compound  symmetry  case  measured  theory  remark  calculated electronic band gap [eV]
tetragonal lithium silver chloride LiAgCl2  #123  -  -  PBE0@PBE  -  3.6
tetragonal ordered In0.5Al0.5N  #141  -  In0.5Al0.5N (alloy, wurtzite, P63mc): optical gap = 2.56 eV (film, sputtered on sapphire, degenerate n-type 10^20-10^21 cm-3, Burstein-Moss shifted)  revPBE  -  1.4
tetragonal K-Mg-Bi compound KMgBi  #129  -  band gap = 0.02 eV (single crystal, 5.2 K, scanning tunnelling spectroscopy)  r²SCAN0  -  1.9
LiNbO2  P63/mmc  +3% biaxial strain in the (0001) plane, other dimensions held  -  PBE0@PBE  -  2.8
monoclinic Ba1 C2 Cl2 N2 Pb1 S2  #6  -2.4% strain applied along the [010] axis  -  HSE06@PBE  -  3.8
In2PAs  I-42d  -  -  DFT (PBEsol)  doubtful: the gap is so narrow that the bands may be crossed or inverted  0.1
monoclinic C2 Cs1 Lu1 O6  #15  +1% strain applied along the [100] axis  -  HSE06@PBE  -  6.5
monoclinic magnesium mercury indium silicide Mg2HgIn2Si  #6  -  -  r2SCAN meta-GGA  -  0.0
h-WO3  #191  -  WO3 (hexagonal, P6/mmm): optical gap = 3.17 eV (nanostructure, hydrothermal nanosheet film grown with 20% ethanol, UV-Vis Tauc plot)  DFT (PBE)  -  0.6
FeSi-type RuSi  P213  -  band gap = 0.26 eV (electrical transport)  PBE0  doubtful: the step to a band edge, which was taken from another method's bands, may not hold here  1.3
rhombohedral Ge2 N4 Si1  #160  -  -  PBE0@PBE  -  3.9
trigonal Al3 B5 N6 P2  #156  -  -  r²SCAN+rVV10+SOC  -  0.4
trigonal zirconium tin sulfide ZrSnS4  #164  at the lattice parameters of TiSnS4  -  r2SCAN meta-GGA  -  0.8
Ti3Ta2Nb2N7  R3m  at 12 GPa  -  rSCAN  -  0.0
orthorhombic potassium lanthanum titanium oxide KLaTi2O6  #38  -  -  PBE0  -  4.0
rhombohedral yttrium bismuth chromium oxide YBiCr2O6  #146  at the lattice parameters of BiSbCr2O6  -  r2SCAN meta-GGA  -  1.6
trigonal ordered HfSe0.75S1.25  #156  -  -  HSE06 hybrid DFT  -  1.3
rhombohedral F1 La1 O1  #166  at the lattice parameters of YOF  -  DFT (PBEsol)  -  4.3
2H-SiC  -  +0.5% strain applied along the [0001] axis  unstrained SiC (2H, P63mc): band gap = 3.2 eV  GW (G₀W₀@PBE)  -  3.1
wurtzite LaN  -  -  -  HSE06 hybrid DFT  -  2.2
trigonal titanium tin sulfide TiSnS4  #164  biaxially strained by -0.8% in the (0001) plane  -  DFT-LDA  -  0.2
cubic titanium oxide TiO2  #225  at the lattice parameters of ZrO2  unstrained TiO2 (anatase, I41/amd): band gap = 3.2 eV  DFT (PBEsol)  -  0.9
wurtzite LiCl  -  -  LiCl (NaCl structure, Fm-3m): band gap = 9.4 eV  HSE06@PBE  -  7.3
rhombohedral ordered KCl0.5Br0.5  #166  biaxially strained by -0.5% in the (0001) plane  -  r²SCAN+D3(BJ)  -  5.3
monoclinic indium gallium aluminum nitride InGa4AlN6  #8  (010) biaxial strain, ε_∥ = +2%, ε_⊥ = 0  -  DFT (PBEsol)  -  1.2
cubic Li-Ir-Cd compound Li2IrCd  #216  -  -  r2SCAN meta-GGA  -  0.0
cubic Ba2BiTaO6  -  +1% strain applied along the [111] axis  Ba2BiTaO6 (R-3): band gap = 3.2 eV (film, 40 nm, optical absorption)  AM05  -  2.5
rhombohedral B3 Ba3 F3 Mg2 O9 Zn1  #146  -  -  HSE06@PBE  -  5.7
monoclinic hafnium platinum sulfide HfPtS4  #10  biaxially strained by -1% in the (100) plane  -  PBE+rVV10L  -  0.6
BiBr3  P6322  -4.5% biaxial strain in the (0001) plane, other dimensions held  -  GLLB-SC  -  3.3
Co5Cu  P-3m1  +1.6% biaxial strain in the (0001) plane, other dimensions held  -  DFT (PBE)  -  0.0
rhombohedral Cd1 Cs2 O6 S2  #166  -  -  HSE06@PBE  -  5.0